DFT results

DFT-r2SCAN run on K2GdReH6 (Fm-3m) finished: ρ_calc = 5.47 g/cm^3, decomposition energy (negative if stable) = 311 meV atom⁻¹, cohesive energy of the solid = 2.84 eV per atom
DFT-HSE06 run on Rb₂Te (Fddd) finished: theoretical band gap = 1.95 eV; vs experiment: Rb2Te (phase not stated): band gap = 3.3 eV
DFT-r2SCAN run on ScGdB₄C₄ (P4/m) finished: atomic volume = 9.8 Å³/atom
r²SCAN+U run on Mn₅Ni₃K₄O₁₈ (P1) finished: theoretical band gap = 0.79 eV
a learned potential, on a structure that the potential relaxed and DFT didn't run on Li4SbO5 (P-1) finished: MLIP-relaxed volume (no DFT relaxation) = 9.90 Å³/atom, MLIP formation energy (MLIP-relaxed structure, no DFT relaxation) = -1.955 eV per atom, ML-potential decomposition energy (negative if stable, structure relaxed by the potential and not by DFT) = 75 meV atom⁻¹
r²SCAN+rVV10 run on NbTa₂Cl₇ (I4/mmm) finished: formation energy = -1.53 eV per atom
DFT-r2SCAN run on Ca₃BaSi₂O₈ (P-3) finished: formation energy = -3.29 eV per atom
DFT-r2SCAN run on ZnHgCs₂F₆ (R-3m) finished: total magnetic moment per atom = 0.00 μB/atom
DFT-r2SCAN run on m-HfO₂ finished: ρ_calc = 10.10 g/cm^3, decomposition energy (negative if stable) = -389 meV atom⁻¹, cohesive energy of the solid = 7.82 eV per atom; vs experiment: density = 10.108 g/cm³ (monoclinic, baddeleyite type, 298 K, X-ray density), cohesive energy = 7.81 eV per atom (monoclinic, atomization enthalpy at 298 K, thermochemical cycle)
vdW-DF-cx run on Al₂MgH₈ (P1) finished: atomic volume = 10.0 Å³/atom
DFT-PBE run on CrGeP2 (I-42d) finished: ρ_calc = 3.83 g/cm^3, decomposition energy (negative if stable) = 353 meV atom⁻¹, cohesive energy of the solid = 3.69 eV per atom, electronic DOS g(EF) = 0.26 per eV per atom
r²SCAN+rVV10 run on YNaCs₂I₆ (Fm-3m) finished: theoretical Eg (direct) = 3.53 eV; vs experiment: YNaCs2I6 (P21/c): optical gap = 3.65 eV (powder, diffuse reflectance)
DFT-PBE run on PtCaSr (F-43m) finished: atomic volume = 31.2 Å³/atom
DFT-PBE run on YCo3Rh2 (P6/mmm) finished: ρ_calc = 8.53 g/cm^3, decomposition energy (negative if stable) = 196 meV atom⁻¹, cohesive energy of the solid = 5.29 eV per atom, electronic DOS g(EF) = 1.43 per eV per atom
r²SCAN+U run on Ag2VO4 (C2/m) finished: formation energy = -1.28 eV per atom
DFT-PBE run on BeMgF₄ (I-4) finished: atomic volume = 20.3 Å³/atom
DFT-r2SCAN run on WReBeC2 (R-3m) finished: shear modulus μ = 269 GPa, Young's modulus = 644 GPa
r²SCAN+rVV10 run on Ag3BiI6 (C2/m) finished: formation energy = -0.36 eV per atom
DFT-r2SCAN run on OsAsTe (Fdd2) finished: theoretical band gap = 1.41 eV
G0W0 from r²SCAN (with r²SCAN's spin-orbit coupling added) run on GaCsI₄ (I-4) finished: theoretical minimum direct band gap (G0W0+SOC) = 4.82 eV, theoretical Eg,dir − Eg (G0W0+SOC) = 0.39 eV
r²SCAN with spin-orbit coupling run on TlCs₂AsI₆ (Fm-3m) finished: valley splitting at the valence band maximum (r2SCAN) = 0.000 meV
DFT-r2SCAN run on BiMn₃Na₃P₂ (C2/m) finished: formation energy = -0.57 eV per atom
DFT-r2SCAN run on MnRhGa (P63/mmc) (remark: the magnetic order is undecided) finished: largest local moment = 3.82 μB, saturation magnetic polarisation Js = 1.06 T, magnitude of the spin polarization at the Fermi level = 3 %, E(lowest non-FM order) − E(FM) = 1 meV per magnetic atom
DFT-r2SCAN run on IrAl₂O₆ (P4₂/mnm) finished: total magnetic moment per atom = 0.00 μB/atom
DFT-HSE06 run on tetragonal CuMnAs (P4/nmm) finished: theoretical band gap = 0.00 eV
r²SCAN+U run on FeF₃ (Imma) finished: atomic volume = 13.4 Å³/atom; vs experiment: FeF3 (R-3c): volume = 12.98 Å³/atom (diffraction)
DFT-r2SCAN run on MnV₂B₂ (P4/mbm) finished: ρ_calc = 6.43 g/cm^3, decomposition energy (negative if stable) = 47 meV atom⁻¹, cohesive energy of the solid = 5.68 eV per atom, electronic DOS g(EF) = 0.57 per eV per atom
DFT-r2SCAN run on Pt₃Zr₅B (P6₃/mcm) finished: atomic volume = 18.1 Å³/atom
DFT-PBE run on Fe3Ge2Sb (P6/mmm) finished: formation energy = -0.08 eV per atom
DFT-r2SCAN run on Na2CuMgF6 (P21/c) finished: ρ_calc = 3.64 g/cm^3, decomposition energy (negative if stable) = 19 meV atom⁻¹, cohesive energy of the solid = 4.20 eV per atom
r²SCAN+U+rVV10 run on CoCa₄O₅ (I4/m) finished: atomic volume = 12.8 Å³/atom
r²SCAN+rVV10 run on PuCs₂Cl₆ (P-3m1) finished: theoretical band gap = 1.21 eV